DFT results

PBE+D3(BJ) run on trigonal MoReS2Se2 (P3m1), at p = 4.5 GPa finished: ΔV/V = -6.166 %
r2SCAN meta-GGA run on cubic Mg2Pb (Fm-3m), at p = 8 GPa finished: average volume per atom = 23.0 Å^3/atom; vs experimental value: Mg2Pb (Fm-3m) at ambient pressure: volume = 26.38 Å³/atom (293 K, diffraction)